Calculations on LiPbF3 (space group Pm-3m, cubic) (on the lattice of LiBaF3) with r2SCAN+D3(BJ) yield a calculated bandgap energy of 4.36 eV.
With GW (G₀W₀@PBE), we obtain for Sr2ZnN2 (space group I4/mmm, tetragonal) a calculated bandgap energy of 1.68 eV.
Calculations on Ti2RuMo (space group P4/mmm, tetragonal) with DFT-LDA yield a calculated bandgap energy of 0.00 eV.
Calculations on hexagonal lanthanum oxysulfide (space group P-3m1, trigonal) (at 4 GPa) with DFT (PBEsol) yield a calculated bandgap energy of 3.03 eV.
With vdW-DF-cx, we obtain for rutile SnO2 (space group P42/mnm) (at 6 GPa) a calculated bandgap energy of 0.56 eV. Experiment gives SnO2 (P42/mnm) at ambient pressure a band gap of 3.6 eV (bulk).
Calculations on InGaN2 (space group R-3m, rhombohedral) (+1% uniaxial strain along [0001]) with DFT (PBE) yield a calculated bandgap energy of 0.60 eV. As measured, In0.5Ga0.5N (alloy, wurtzite, P63mc) has a band gap of 1.75 eV (film, 295 K, optical absorption).
Calculations on Li3In2 (space group R-3m, rhombohedral) (+3% shear strain between [1-100] and [0001]) with DFT-LDA yield a calculated bandgap energy of 0.00 eV.
With HSE06@PBE, we obtain for Ca2AsCl (space group R-3m) a calculated bandgap energy of 2.13 eV.
Calculations on Al2BP3 (space group P3m1, trigonal) with BLYP yield a calculated bandgap energy of 1.16 eV.
Calculations on tetragonal lead titanate (+2.4% biaxial strain in the (001) plane, other dimensions held) with GW (G₀W₀@PBE) yield a calculated bandgap energy of 3.54 eV.
Calculations on LiF (lithium fluoride) (space group Fm-3m, cubic) with HSE06 hybrid DFT yield a calculated bandgap energy of 11.59 eV. In the lab, LiF (Fm-3m) shows a band gap of 13.6 eV (direct).
Calculations on BN (boron nitride) (space group Fmm2, orthorhombic) with GFN1-xTB (tight binding) yield a calculated bandgap energy of 3.79 eV. Experiment gives BN (hexagonal, P63/mmc) a band gap of 6.4 eV (approximate).
Calculations on fluorite-type barium chloride with HSE06 hybrid DFT yield a calculated bandgap energy of 6.83 eV.
Calculations on SrS (strontium sulfide) (space group Fm-3m, cubic) (on the lattice of BaS) with GW (G₀W₀@PBE) yield a calculated bandgap energy of 4.24 eV. As measured, unstrained SrS (face-centred cubic, Fm-3m) has a band gap of 4.3 eV.
With HSEsol, we obtain for ilmenite CdSnO3 (space group R-3) a calculated bandgap energy of 2.61 eV. Experiment gives it a band gap of 3.07 eV (ilmenite).
Calculations on Ti3Al (trititanium aluminide) (space group P63/mmc, hexagonal) (on the lattice of Ti3Sn) with HSE03 yield a calculated bandgap energy of 0.00 eV. When unstrained Ti3Al (P63/mmc) is measured, the band gap is 0 eV (metallic, no gap).